Hf2Ti2NbC5 (Imm2)
functional: r2SCAN
calculated band gap: 0.00 eV

TiSn2S3Se3 (R3), 2D sheet, 1 layer
functional: PBE+D3(BJ)
calculated band gap: 0.00 eV

Bi2Te3 (R-3m), 2D sheet, 2 layers
functional: HSE06@PBE
calculated band gap: 0.83 eV
experiment: Bi2Te3 (rhombohedral tetradymite, R-3m): band gap = 0.14 eV (film, 10 layers, 300 K, ARPES)

SnGe2 (100) surface (C2/m), 18.9 Å film, hydrogen-capped
functional: PBEsol
calculated band gap: 0.00 eV

Li3Cd (Fm-3m), (110) surface, 9.3 Å film
functional: PBEsol+D3
calculated band gap: 0.00 eV

Bi2NbVO8 (I-4m2)
functional: PBEsol
calculated band gap: 2.61 eV

MgCdZnO3 (C2/m)
functional: HSE06@PBE
calculated band gap: 2.45 eV

ZnWO4 (P2/c)
functional: PBE
calculated band gap: 2.87 eV

ordered In0.5Ga0.5As (100) surface (Pmn2_1), 8.3 Å film
functional: PW91
calculated band gap: 1.06 eV
experiment: bulk In0.5Ga0.5As (alloy, F-43m): band gap = 0.75 eV

orthorhombic CsPbBr3
functional: optB88-vdW
calculated band gap: 2.85 eV

ordered AlSe0.5S0.5 (100) surface (Pmn2_1), 5.6 Å film
functional: HSE06@PBE
calculated band gap: 1.27 eV

Al3BiAsSb (P3m1), (11-20) surface, 4.3 Å film
functional: PBEsol
calculated band gap: 1.43 eV

ordered Hf0.5Zr0.5Br4 (P2)
functional: r2SCAN
calculated band gap: 3.13 eV

KAlMo2O8 (P-3m1)
functional: HSE06@PBE
calculated band gap: 5.73 eV

Cs2SnBr2I4 (110) surface (Imm2), 20.6 Å film
functional: HSE06@PBE
calculated band gap: 1.40 eV
experiment: Cs2SnBr2I4 (alloy, Fm-3m): optical gap = 1.4 eV (film, UV-vis-NIR absorption edge)

WC-type NbN (P-6m2)
functional: PW91
calculated band gap: 0.00 eV
experiment: NbN (phase not stated): band gap = 0 eV (a metal, no gap)

β-NaFeO2-type MgSiN2
functional: PBE0@PBE
calculated band gap: 6.04 eV
experiment: band gap = 5.6 eV (wurtzite-type superstructure, orthorhombic, powder, X-ray absorption and emission spectroscopy)

PbAs2Se2Te2 (R-3m), 2D sheet, 1 layer
functional: LDA
calculated band gap: 0.55 eV

IrSbTe (100) surface (Pca2_1), 12.8 Å film
functional: LDA
calculated band gap: 0.16 eV

NaAsF6 (Fm-3m), (001) surface, 8.1 Å film
functional: PBEsol+D3
calculated band gap: 4.76 eV

HfSnS4 (C2/m), 2D sheet, 2 layers
functional: PBE+D3(BJ)
calculated band gap: 0.31 eV

CaMg2I6 (C2/m), sheet, 2 layers
functional: PBE+D3(BJ)
calculated band gap: 3.61 eV

Ge6Si (C2/m), (001) surface, 9.2 Å film, hydrogen-capped
functional: PBE
calculated band gap: 0.74 eV

AuCuIn4 (100) surface (I422), 10.2 Å film
functional: PBEsol
calculated band gap: 0.00 eV